Computed values

PBEsol predicts that orthorhombic GeSi₅W₁₀ (Fmm2) (uniaxial [010] strain of +2.4%) has an atomic volume of 14.5 A^3/atom.
PBEsol predicts that β-Ag₂HgI₄ has an atomic volume of 35.9 A^3/atom. Experiment gives it a volume of 36.01 Å³/atom (diffraction).
PBEsol predicts that orthorhombic AlNbO₄ (Pbcn) ((001)-plane biaxial strain: +1.2%) has an atomic volume of 10.2 A^3/atom.
MACE-MPA-0 (machine-learned potential) gives tetragonal Mn₂Si₂Sm (I4/mmm) an atomic volume of 16.3 A^3/atom.
PBE gives rhombohedral AlGaInS₆Sc (R3) ((112̄0)-plane biaxial strain: -1.5%) an atomic volume of 19.8 A^3/atom.
r2SCAN gives trigonal Mo₅N₈W₃ (P3̄m1) ((0001)-plane biaxial strain: -2%) an atomic volume of 9.8 A^3/atom.
PBEsol gives orthorhombic Si₃Sn₇ (Imm2) ((001)-plane biaxial strain: +1%) an atomic volume of 24.1 A^3/atom.
r²SCAN+D3(BJ)-ATM gives orthorhombic Ba₃O₉Ti₂Zr (Amm2) ((001)-plane biaxial strain: +2%) an atomic volume of 13.8 A^3/atom.